Ir2CuZn5 [I4/mmm] was studied in r2SCAN (remark: doubtful), where its D(E) averaged from about 0.4 eV below to about 0.4 eV above EF equals 0.324 states/eV per atom.

Within PBEsol, aluminum at the tin position (AlSn) (next to 3 Si and 1 Sn) in Sn5Ge7Si4 [P3m1] (1 out of 15) (remark: doubtful: the moment doesn't fit the electron count, so bands are partly filled on this k-mesh) is found to have a calculated energy gap between occupied and unoccupied states of 0.000 eV.

Co3PtCu8Al2 [Pm] was studied in HSE06 (remark: doubtful: the cell isn't fully relaxed), where its net magnetization equals 0.45 μB/atom.

Within PBEsol+DMFT, the (100) surface of Ta5Co [C2/m] (slab thickness = 4.8 Å) is found to have a max. long-lived d moment (PM state) of 0.809 Bohr magnetons and a largest instantaneous d-electron local moment of 1.544 Bohr magnetons.

Within PBEsol, silicon at the germanium position (SiGe) in Mg2AgGeTe4 [I-42m] (1 out of 5) is found to have a D(E) averaged from about 0.4 eV below to about 0.4 eV above EF of 0.248 states/eV per atom.

A neutral native germanium interstitial (Ge_i) in Zn3In2Ge3N8 [Cmm2] (32 atoms per supercell) was studied in r2SCAN, where its D(E) averaged from about 0.4 eV below to about 0.4 eV above EF equals 0.124 states/eV per atom.

Within PBEsol, BiGaO3 [P21/c] is found to have an effective mass of electrons of 1.12 m_e.

TaNb6C2N5 [P-6m2] was studied in PBEsol, where its c33 equals 813.2 GPa, its c44 equals 182.3 GPa and its Hill-averaged Poisson ratio equals 0.246.

Within HSE06, gallium at the aluminum position (GaAl) (site 2 of 4) in ScHf3Al8 [Cm] (1 out of 24) is found to have a D(E) averaged from about 0.4 eV below to about 0.4 eV above EF of 0.277 states/eV per atom.

Within HSEsol, a (110)-oriented film of La3CuO6 (~10 Å thick, indexed on the ordered crystal's axes) is found to have a calculated Eg^dir of 2.114 eV.

Within r2SCAN, germanium at the aluminum position (GeAl) in ScTiCu4GaAl [P4/mmm] (1 out of 4) is found to have a D(E) averaged from about 0.4 eV below to about 0.4 eV above EF of 0.296 states/eV per atom.

Within PBEsol, the (010) surface of La2AgSi2 [C2/m] (slab thickness = 8.9 Å) is found to have a D(E) averaged from about 0.2 eV below to about 0.2 eV above EF of 0.863 states/eV per atom.

Pt3AuZn2 [P4/mmm] was studied in PBEsol, where its ΔHf equals -0.37 eV/atom.

Within vdW-DF3-opt2, the (10-10) surface of Ti3Cu4Si2 [P-62m] (slab thickness = 20.9 Å) is found to have a work function of 3.93 eV.

Ga substituting for Hg in Cu2HgI4 [P-42m] (1 in 4) was studied in r2SCAN+D4, where its net magnetic moment of the simulation cell (spin only) equals 0.926 Bohr magnetons and its maximum local spin moment equals 0.222 Bohr magnetons.

Within HSE06, a (10-10)-oriented film of SrPt2CuSi2 (film thickness ~11 Å, plane indexed on the ordered lattice, Pd replacing the outermost Pt atoms) is found to have a calculated bandgap of 0.00 eV.

Copper at the zinc position (CuZn) (site 1 of 2) in CaZn2TeO6 [R3] (1 out of 8) was studied in HSE06, where its calculated widest DOS gap near the Fermi level EF equals 3.432 eV, its calculated energy gap between occupied and unoccupied states equals 3.432 eV, its net magnetic moment of the simulation cell (spin only) equals 1 Bohr magnetons and its maximum local spin moment equals 0.766 Bohr magnetons.

A neutral cadmium-on-tellurium antisite defect (CdTe) in hexagonal CdTe (36 atoms per supercell) was studied in LDA, where its net magnetic moment of the simulation cell (spin only) equals 0.000 Bohr magnetons and its maximum local spin moment equals 0.000 Bohr magnetons.

Within r2SCAN+SOC, the (10-10) surface of La3AgAl3Ge2 [P-62m] (slab thickness = 18.9 Å) (remark: doubtful: it includes the strain energy of another functional's geometry) is found to have a γ_surf of 0.92 J m-2.

As measured, KCuHfS3 (Cmcm) has a = 3.717, b = 14.011, c = 9.766 Å (database listing of the structure in Z. Kristallogr. NCS 213, on the paper's own axes). KCuHfS3 [Cmcm] was studied in r2SCAN, where its unit-cell parameter a equals 3.724 Å, its unit cell dimension b equals 14.11 Å and its lattice constant c equals 9.751 Å.

A neutral indium-on-nickel antisite defect (InNi) (next to 8 In and 3 Ni) in Ni5AgIn9 [P31m] (30 atoms per supercell) was studied in LDA, where its D(E) averaged from about 0.4 eV below to about 0.4 eV above EF equals 0.301 states/eV per atom.

Within HSE06, the (110) surface of Y3AlN [Cmcm] (10.2 Å film) is found to have a calculated bandgap of 0.00 eV.

Within r2SCAN+rVV10, the (001) surface of Ni4Au3 [I4/mmm] (12.1 Å film) (remark: doubtful: it includes the strain energy of another functional's geometry) is found to have a γ_surf of 1.27 J m-2.

TaNb2Se6H3 [Cm] was studied in PET-MAD-S 1.6+D3(BJ) (machine-learned potential), where its incompressibility equals 50 GPa.

Within PBEsol, a neutral missing tantalum atom (VTa) in Mg2FeTaO6 [R3] (40 atoms per supercell) (remark: not the ground state) is found to have a net magnetic moment of the simulation cell (spin only) of 15 Bohr magnetons and a maximum local spin moment of 3.799 Bohr magnetons.

Within HSE12, Mn2Cr3AlSe8 [R-3m] is found to have a calculated bandgap of 1.45 eV.

BaSrH2Br4 [Pm] was studied in r2SCAN, where its ΔHf equals -1.94 eV/atom.

GeSiCSn [Cm] was studied in HSE06, where its D(E) averaged from about 0.4 eV below to about 0.4 eV above EF equals 0.014 states/eV per atom.

A neutral O vacancy (site 4 of 4) in CdZn6O7 [Imm2] (28-atom cell) was studied in HSE06, where its mean outward relaxation of the nearest neighbours around the defect equals -0.167 Å and its maximum displacement of a host atom from its unrelaxed position equals 0.342 Å.

MoNi8 [I4/mmm] was studied in r2SCAN+rVV10, where its D(E) averaged from about 0.4 eV below to about 0.4 eV above EF equals 1.216 states/eV per atom.

Iron at the manganese position (FeMn) in MnI4 [P-1] (1 out of 6) was studied in r2SCAN+rVV10 (remark: doubtful: the moment doesn't fit the electron count, so bands are partly filled on this k-mesh), where its net magnetic moment of the simulation cell (spin only) equals 19.25 Bohr magnetons and its maximum local spin moment equals 3.782 Bohr magnetons.

A neutral boron-on-platinum antisite defect (BPt) in CaLaPt2Ni6B2 [P6/mmm] (36 atoms per supercell) was studied in HSE06, where its D(E) averaged from about 0.4 eV below to about 0.4 eV above EF equals 0.278 states/eV per atom.